{"formula": "rutile HfO2", "xc": "B3LYP", "cell volume per atom [A^3/atom]": 12.8, "lab value": "HfO2 (P21/c): volume 11.53 Å³/atom (diffraction)"}